Simulation summary

r²SCAN+SOC predicts that intermetallic LaAu$_2$Zn$_2$ (I4/mmm, No. 139) (uniaxially strained by +1.5% along [001], zero transverse strain) has a mean density of states in a window of roughly ±0.2 eV centred on E$_F$ of 0.568 states/eV per atom.
When FeGe2 (I4/mcm) is measured, the ordered moment is 1.2 μB (tetragonal Al2Cu type, for Fe). r²SCAN+rVV10 gives CuAl2-type iron digermanide a mean density of states in a window of roughly ±0.2 eV centred on E$_F$ of 0.392 states/eV per atom, a spin polarisation in the vicinity of the Fermi level of -9.23 % and a largest atomic spin magnetic moment of 2.001 μ_B.
OFR2 predicts that intermetallic CoNiCuAl$_2$ (P3m1, No. 156) has a mean density of states in a window of roughly ±0.2 eV centred on E$_F$ of 0.565 states/eV per atom.
HSEsol gives intermetallic TiPtAl$_2$ (P4/mmm, No. 123) (lattice fixed to that of TiNiAl$_2$) a mean density of states in a window of roughly ±0.2 eV centred on E$_F$ of 0.260 states/eV per atom and an avg. Fermi velocity v$_F$ of 5.388 10⁵ m/s.
N12 predicts that intermetallic YTiAl$_4$ (F$\bar{4}$3m, No. 216) has a mean density of states in a window of roughly ±0.2 eV centred on E$_F$ of 0.521 states/eV per atom.
HISS gives C15 Co$_2$Zr ([001] axis strained uniaxially by -0.8%) a mean density of states in a window of roughly ±0.2 eV centred on E$_F$ of 0.635 states/eV per atom.
HISS gives intermetallic SrAgZnGa (R3m, No. 160) a mean density of states in a window of roughly ±0.2 eV centred on E$_F$ of 0.399 states/eV per atom and an avg. Fermi velocity v$_F$ of 6.764 10⁵ m/s.
HSE06 predicts that intermetallic YPd (Cmcm, No. 63) (lattice fixed to that of YNi) (remark: doubtful: it relaxed to a cell whose proportions differ from the given one's by over 8%) has a mean density of states in a window of roughly ±0.2 eV centred on E$_F$ of 0.524 states/eV per atom and an avg. Fermi velocity v$_F$ of 5.545 10⁵ m/s.
LDA gives intermetallic Zr$_2$AgAuZn$_2$ (P$\bar{6}$m2, No. 187) (P = 5 GPa) a mean density of states in a window of roughly ±0.2 eV centred on E$_F$ of 0.540 states/eV per atom.
r²SCAN predicts that the lanthanum rhodium germanide La$_2$Rh$_3$Ge (R$\bar{3}$m, No. 166) has a mean density of states in a window of roughly ±0.2 eV centred on E$_F$ of 0.476 states/eV per atom.
WC predicts that intermetallic SrPd$_2$Al (Pmmn, No. 59) has a mean density of states in a window of roughly ±0.2 eV centred on E$_F$ of 0.370 states/eV per atom.
HSE06 gives intermetallic AuCa (Cmcm, No. 63) a mean density of states in a window of roughly ±0.2 eV centred on E$_F$ of 0.477 states/eV per atom.